optB88-vdW predicts that monoclinic Pd-Ag-Sn compound PdAg2Sn4 [C2/m, monoclinic] has a mean atomic volume of 23.6 Å³/atom. r²SCAN predicts that tetragonal Au5NiSb (gold nickel antimonide) [P4/mmm, tetragonal] has a second-order elastic constant C33 of 145.0 GPa, a second-order elastic constant C44 of 28.77 GPa, an isotropic Poisson ratio (VRH) of 0.412 and a longitudinal wave velocity of the polycrystalline aggregate of 3.152 km/s. PBEsol gives orthorhombic AsB7N3P3 [Imm2, orthorhombic] (uniaxial [001] strain of +2.4%) a mean atomic volume of 9.3 Å³/atom. HSE06 predicts that orthorhombic B2GaIn4P7 [Imm2, orthorhombic] (+2% (010) biaxial strain) has a strong optical absorption onset E_onset at 10 μm⁻¹ of 2.675 eV, a reflectance at 589 nm of 31.47 %, a refractive index at a wavelength of 589 nm of 3.550, an imaginary part of the refractive index at 589 nm of 0.139, a refractive index at a wavelength of 193 nm of 1.835 and an imaginary part of the refractive index at 193 nm of 2.872. r²SCAN+rVV10 gives tetragonal Co3Pd2Si5 (cobalt palladium silicide) [P4/mmm, tetragonal] an E_form of -0.25 eV/atom. PBEsol+D4 gives monoclinic CmS2 [P21/m, monoclinic] (uniaxial [001] strain of +0.8%) a magnetization M of 0.00 μB per atom. r²SCAN gives rhombohedral PtP (platinum phosphide) [R-3m, rhombohedral] (-4.5% (0001) biaxial strain) an average DOS within approximately ±0.2 eV of the Fermi level of 0.424 states/eV per atom, an average electron speed at the Fermi level of 7.307 10⁵ m/s and an average of the two in-plane principal stresses (tension taken as positive) of -0.974 GPa. rev-vdW-DF2 predicts that trigonal NbSnPtS6 (niobium tin platinum sulfide) [P3m1, trigonal] (P = 1 GPa) has a mean atomic volume of 19.8 Å³/atom. TM gives hexagonal Hf4AuCdC2 (hafnium gold cadmium carbide) [P-6m2, hexagonal] a mean atomic volume of 16.6 Å³/atom. PET-MAD-S 1.6+D3(BJ) (machine-learned potential) predicts that monoclinic C10H4Br4N2 [Cc, monoclinic] has a mean atomic volume of 15.1 Å³/atom. In the lab, C10H4Br4N2 (Cc) shows a volume of 15.21 Å³/atom (110 K, diffraction). PBEsol predicts that antiperovskite Mn4N [Pm-3m, cubic] has an average DOS within approximately ±0.2 eV of the Fermi level of 0.958 states/eV per atom, a spin polarisation in the vicinity of the Fermi level of 59.90 %, an arithmetic mean of the Voigt and Reuss shear moduli of 158.6 GPa, an E_VRH of 391.2 GPa, a second-order elastic constant C11 of 493.6 GPa and a second-order elastic constant C12 of 119.9 GPa. EAM (force field) predicts that orthorhombic Ta-W-Mo compound Ta3W3Mo2 [Immm, orthorhombic] has a mean atomic volume of 16.5 Å³/atom. SevenNet-0 (machine-learned potential) predicts that triclinic AsBiO5Pb [P-1, triclinic] has a bulk elastic modulus of 25 GPa. PBEsol predicts that monoclinic K2Li2HfS4 (potassium lithium hafnium sulfide) [C2/m, monoclinic] (remark: without LO-TO splitting) has a highest optical phonon frequency at Γ of 476 cm⁻¹. PBEsol+DMFT predicts that tetragonal Nb2VSi2 (niobium vanadium silicide) [P4/mbm, tetragonal] has a calculated band-gap energy of 0.00 eV. HSE06 predicts that Gd2S3-type O3Sc2 has a unit-cell parameter a of 5.604 Å, a unit cell dimension b of 3.052 Å, a c of 12.13 Å, a ρ of 4.416 g/cm^3 and a mean distance to the closest neighbouring atom of 2.093 Å. Experimentally, O3Sc2 (Ia-3) has a density of 3.86 g/cm³ (calculated theoretical (pore-free) density).